As measured, Mg2GeO4 (Fd-3m) has a volume of 10.01 Å³/atom (diffraction).
Q: What does PET-OMat-S (machine-learned potential) give for spinel magnesium orthogermanate?
A: The cell volume per atom is 10.4 Å³ per atom.

In the lab, GaN (P63mc) shows a volume of 11.52 Å³/atom (diffraction).
Q: What does PET-OMAD-S (machine-learned potential) give for GaN (gallium(III) nitride)?
A: The cell volume per atom is 11.4 Å³ per atom.

Q: What does DFT-r2SCAN give for Fe2Pt3Ni in C2/m?
A: The cell volume per atom is 13.7 Å³ per atom.

Q: What does DFT-PBEsol give for LiTaN₂ in R3̄m, #166?
A: The cell volume per atom is 10.2 Å³ per atom.